[DFT (r2SCAN)] Ta3Sr2Li2O10 (101) surface (I4/mmm): surface energy = 1.2 J/m²
[Slack's formula on r2SCAN's elastic constants] MgTiN2 (R-3m): lattice thermal conductivity at 300 K by Slack's formula = 135.6 W/(m K)
[r2SCAN+rVV10] Sn4HgTh (P4/mmm): net magnetic moment = 0.0 μB per atom
[r2SCAN+D4] NbO2Br (Pbcm): density = 4.84 g/cm³, energy above competing phases = -9 meV/atom
[r2SCAN+rVV10] InK4Cl5 (I4/m): calculated band gap = 3.5 eV
[a learned potential, harmonic, on a structure that the potential relaxed and DFT didn't] Zn3(PO4)2 (P21/c), element: Zn: lowest optical phonon at Γ (negative if imaginary) by a learned potential = 71 cm⁻¹, highest phonon at Γ without the LO shift by a learned potential = 1164 cm⁻¹, lowest phonon among the waves that double the cell (negative if imaginary) by a learned potential = 46 cm⁻¹, most imaginary phonon (negative, or 0 if there is none) by a learned potential = 0 cm⁻¹, top of the phonon spectrum by a learned potential = 1190 cm⁻¹, mean phonon frequency by a learned potential = 466 cm⁻¹
[DFT (r2SCAN)] Na2MoO4 (C2/m): net magnetic moment = 0.0 μB per atom
[r2SCAN+rVV10] pyrite FeS2: volume = 13 Å³ per atom [observed: volume = 13.25 Å³/atom (295 K, diffraction)]
[DFT (r2SCAN)] GaAs: GaAs with 2 N and 1 H added, and 2 As and 1 Ga removed, in charge state −2, structure 17218a: energy from the start = -0.50 eV
[DFT (r2SCAN)] Cd2Ti3C2 (R-3m): formation energy = -0.7 eV per atom
[DFT (r2SCAN)] ZrTiAs (I4/mmm), (001) surface: barrier to splitting gaseous H2 in r2SCAN = 0.00 eV, barrier to splitting adsorbed H2 in r2SCAN = 0.13 eV, transition-state energy for splitting H2 in r2SCAN = -0.13 eV, adsorption energy of whole H2 in r2SCAN = -0.26 eV, energy of H2's fragments side by side in r2SCAN = -1.13 eV
[PBEsol] Si: the Si(001) surface with 1 C and 2 O added, structure 7afa3c: energy from the start = -1.75 eV
[G0W0@r2SCAN] MoO3 (Ama2): calculated band gap by G0W0 = 3.02 eV [observed: MoO3 (α, orthorhombic): band gap = 3.0 eV (bulk, approximate value)]
[HSE06+D3] GaInS3 (Cmc21): calculated least direct gap = 2.99 eV, density = 4.34 g/cm³, energy above competing phases = -11 meV/atom [observed: GaInS3 (P61): band gap = 2.73 eV (imaging spectroscopic ellipsometry)]
[DFT (r2SCAN)] AlNaF4 (C2): volume = 13 Å³ per atom [observed: AlNaF4 (Cmcm): volume = 11.86 Å³/atom (293 K, diffraction)]
[r2SCAN+rVV10] CsBaInTe3 (C2/m): volume = 44 Å³ per atom
[r2SCAN+rVV10] ZnRa2As2 (100) surface (Ibam): ionisation energy by the slab's functional = 2.61 eV, electron affinity by the slab's functional = 1.65 eV
[the study of a defect (r2SCAN+rVV10, against HSE06's band edges)] Al2BeS4 (Fd-3m), H interstitial: defect's formation energy in mid-gap, under the growth that favours it = 1.77 eV
[DFT (r2SCAN)] SnAu3Sc4Ba (P4/nmm): formation energy = -0.8 eV per atom
[DD-r2SCANH with spin-orbit coupling] ReCsO4 (I41/a): calculated band gap = 8.2 eV
[DFT (r2SCAN)] Hf2RhAu (P4/nmm): volume = 18 Å³ per atom
[DFT (r2SCAN)] ordered Sr0.25Ca0.75O (Cmmm): net magnetic moment = 0.0 μB per atom
[DFT (r2SCAN)] AuO2 (P42/mnm): volume = 12 Å³ per atom
[DFT (r2SCAN)] KPbZrF7 (Cmcm): net magnetic moment = 0.0 μB per atom